When the V-Pd-Cu compound VPd5Cu4 (Pmma) is calculated with DFT-r2SCAN, the field gradient Vzz (V) is 1.97 ×10²¹ V/m², the field gradient's asymmetry (V) is 0.34, the quadrupole coupling size (V) is 2.47 MHz and the highest NQR line (V) is 0.524 MHz.
When the Hf-Ni-Pt compound HfNiPt (P4/nmm) is calculated with DFT-r2SCAN, the reflectance (450 nm) is 63 %, the reflectance (550 nm) is 65 %, the reflectance (633 nm) is 62 % and the reflectance (650 nm) is 62 %.
We ran DFT-r2SCAN on sodium tin sulfide (Na4SnS4) (P-42_1c) and found that its elastic constant (C11) is 42.3 GPa, its elastic constant (C12) is 11.4 GPa, its elastic constant (C13) is 17.3 GPa, its elastic constant (C33) is 61.2 GPa, its elastic constant (C44) is 8.0 GPa and its elastic constant (C66) is 14.3 GPa.
When C8H5Br3FNO (P-1) is calculated with r²SCAN+rVV10, the volume is 13.2 Å³/atom. When C8H5Br3FNO (P-1) is measured, the volume is 14.17 Å³/atom (296 K, diffraction).
We ran r²SCAN+rVV10 on cesium indium chloride (CsInCl4) (I4_1/a) and found that its electrons per atom (filled shells, Cs 5p) is 6.0, its band centre from the valence band top (filled shells, Cs 5p) is -5.44 eV, its electrons per atom (filled shells, In 5s) is 0.8, its band centre from the valence band top (filled shells, In 5s) is -5.75 eV, its electrons per atom (filled shells, In 5p) is 1.3 and its electrons per atom (filled shells, Cl 3p) is 5.5.
When FePd3Pt4 (I4/mmm) is calculated with DFT-r2SCAN, the elastic constant (C11) is 304 GPa, the elastic constant (C12) is 196 GPa, the elastic constant (C13) is 180 GPa, the elastic constant (C33) is 301 GPa, the elastic constant (C44) is 98.5 GPa and the elastic constant (C66) is 121 GPa.
When LiTlGa2Cl8 (R-3) is calculated with r²SCAN+rVV10, the distance to the next valence band is 0.00 eV.
We ran r²SCAN+rVV10 on Ca9Sb3N2 (P-3m1) and found that its interband ε2 (0.5 eV) is 15, its interband ε2 (0.75 eV) is 5.8, its interband ε2 (1 eV) is 2.0, its interband ε2 (1.25 eV) is 2.2, its interband ε2 (1.5 eV) is 6.2 and its interband ε2 (2 eV) is 3.4.